Computed values

Q: What does vdW-DF3-opt2 give for Ba2YGaTe5 (Cmc2_1)?
A: The formation energy per atom is -1.34 eV/atom.

Task: estimate the BLYP result for goslarite (ZnSO4·7H2O).
Answer: length of lattice vector a 6.887 Å, unit cell dimension b 12.152 Å and lattice parameter c 12.453 Å

Q: What does AM05 give for MnPt (P4/mmm)?
A: The length of lattice vector a is 2.747 Å and the lattice parameter c is 3.679 Å.
As measured, it has a = 2.726, c = 3.712 Å (diffraction).

Q: What does vdW-DF-cx give for Heusler Mn2VGa?
A: The net magnetic moment μ is 0.49 μB per atom.
In experiments on it, the saturation moment per atom is 0.47 μB (polycrystal, 5 K, magnetometry).

Task: estimate the AM05 result for Ca2N (R-3m).
Answer: length of lattice vector a 3.563 Å and lattice parameter c 19.123 Å
As measured, it has a = 3.627, c = 18.972 Å (298 K, diffraction).

Q: What does optB88-vdW give for Tl2Hg3Se4 (C2/c)?
A: The formation energy per atom is -0.24 eV/atom.

Q: What does RPBE give for K2AgIn3Se6 (C2/c)?
A: The theoretical lowest direct bandgap is 1.11 eV.

Task: estimate the vdW-DF-cx result for YbAs (Fm-3m).
Answer: spin moment at the Yb site 0.00 μB
When YbAs (Fm-3m) is measured, the ordered moment is 0.82 μB (for Yb).

Task: estimate the PBE+D3 result for CsCl-type CsI.
Answer: formation energy per atom -1.58 eV/atom
Measurements on CsI (Pm-3m) find a formation enthalpy of -348 kJ/mol (298 K).

Task: estimate the vdW-DF-cx result for Pd2ZrGa (Fm-3m).
Answer: formation energy per atom -0.75 eV/atom

Q: What does DFT-HSE06 give for KTaO3 (Pm-3m)?
A: The theoretical energy band gap is 3.59 eV.
Experiment gives KTaO3 (Pm-3m) a band gap of 3.6 eV (powder, diffuse reflectance absorption spectroscopy).

Q: What does DFT-PBE give for hauerite (MnS2) (Pa-3)?
A: The theoretical lowest direct bandgap is 0.47 eV.

Task: estimate the MS2 result for RbCaF3 (Pm-3m).
Answer: modulus of elasticity in shear (isotropic) 28.5 GPa, Young's modulus (isotropic average) 72.3 GPa, effective isotropic Poisson ratio 0.270, elastic modulus C11 115 GPa, elastic modulus C12 21.0 GPa and elastic modulus C13 21.0 GPa
In experiments on it, the shear modulus is 27.28 GPa (perovskite, 298 K, Hill average of measured single-crystal constants, ultrasonic pulse) and the Poisson's ratio is 0.27 (cubic perovskite, 298 K, Hill average of measured single-crystal elastic constants, ultrasonic pulse).

Task: estimate the revPBE+D3 result for C40 VSi2 (P6422).
Answer: spin moment at the V site 0.00 μB

Q: What does vdW-DF2 give for B3 AlAs?
A: The zone-center TO phonon frequency is 329 cm-1.
Experiment gives AlAs (F-43m) a zone-centre TO phonon of 44.2 meV.

Q: What does vdW-DF-cx give for scheelite-type BaMoO4 (I41/a)?
A: The theoretical energy band gap is 4.03 eV.
As measured, it has an optical gap of 4.3 eV (scheelite, powder, solid-state synthesis at 900 C, crystallite size 154 nm, UV-Vis absorption).